Calculated properties

| crystal | space group | system | method | remark | volume [Å³/atom] | experimental value |
|---|---|---|---|---|---|---|
| MgZrO3 | Cm | -3.6% biaxial strain in the (001) plane | rigid-ion Morse (force field) | - | 11.7 | - |
| ordered Si0.125Ge0.875 | #8 | biaxially strained by +1% in the (010) plane | PBE | - | 23.8 | - |
| potassium tetrafluorochlorate | #140 | - | PBEsol | - | 16.8 | - |
| Ti2ZrBa3O9 | #164 | - | PBEsol | - | 13.2 | - |
| ZnMg3S2Se2 | #139 | - | PBE | - | 19.0 | - |
| Al2GaInO6 | #8 | biaxially strained by -0.5% in the (001) plane | PET-MAD-S 1.6 (machine-learned potential) | - | 10.3 | - |
| TiPdSi2 | Pmn21 | -0.5% uniaxial strain along [001] | PBEsol | - | 14.1 | - |
| alpha-MnS | Fm-3m | - | PBE | not the ground state; doubtful | 16.9 | volume = 17.82 Å³/atom (diffraction) |
| TiSi | F-43m | at 12 GPa | r2SCAN | - | 21.1 | - |
| ordered PbS0.5Se0.5 | #123 | - | r2SCAN | - | 28.1 | - |
| AlRh4Zr2Sb | #166 | biaxially strained by +1% in the (0001) plane | MACE-MPA-0 (machine-learned potential) | - | 17.0 | - |
| ordered Ga0.75Al0.25As | #8 | - | PET-OMat-S (machine-learned potential) | - | 23.7 | - |
| ZnMg2O3 | #164 | biaxially strained by +1% in the (0001) plane | rigid-ion Morse (force field) | - | 9.5 | - |
| rock-salt tin monoselenide | #225 | biaxially strained by +1.2% in the (110) plane | rSCAN | - | 27.5 | unstrained SnSe (Fm-3m): volume = 27.27 Å³/atom (diffraction) |
| bismuth tellurochloride | #186 | biaxially strained by +0.8% in the (0001) plane | r²SCAN+D3(BJ) | - | 33.1 | - |
| tungsten ditelluride | #31 | biaxially strained by -1.2% in the (001) plane | rev-vdW-DF2 | - | 25.8 | - |
| MoZrN2 | #187 | - | PBEsol | - | 10.7 | - |
| lithium orthoantimonate | #139 | - | PBEsol | - | 9.2 | Li3SbO4 (P2/c): volume = 9.49 Å³/atom (293 K, diffraction) |
| AlBiO3 | #194 | - | PET-OMat-S (machine-learned potential) | - | 13.1 | - |
| CoTiSi | #189 | - | MACE-MPA-0 (machine-learned potential) | - | 12.9 | - |
| InSbTe3 | P-1 | - | PBE+D3(BJ) | - | 30.7 | - |
| TaCo | Pm-3m | - | PBEsol | - | 13.9 | - |
| MoWCr2N4 | #156 | biaxially strained by -2.4% in the (0001) plane | PET-OMat-S (machine-learned potential) | - | 8.9 | - |
| SbTe | #225 | - | LDA | - | 30.2 | - |
| IrMoWO9 | #99 | - | rSCAN | - | 13.4 | - |
| ordered CaTe0.75Se0.25 | #221 | - | LDA | - | 28.7 | - |
| caesium oxide | #62 | - | PBEsol | - | 29.9 | Cs2O (R-3m): volume = 33.10 Å³/atom (diffraction) |
| CrScSr3O6 | #167 | - | PBE+U | - | 13.9 | - |
| InHfBaSi2 | #65 | - | PET-OMAD-S (machine-learned potential) | - | 23.4 | - |
| NaAgSe | Pnma | at 8 GPa | r2SCAN | - | 18.7 | - |
| WNb3 | P4/mmm | +0.8% biaxial strain in the (100) plane | r2SCAN | - | 17.4 | - |
| ordered W0.5Mo0.5N | #194 | biaxially strained by +1.5% in the (0001) plane | r2SCAN | - | 10.2 | - |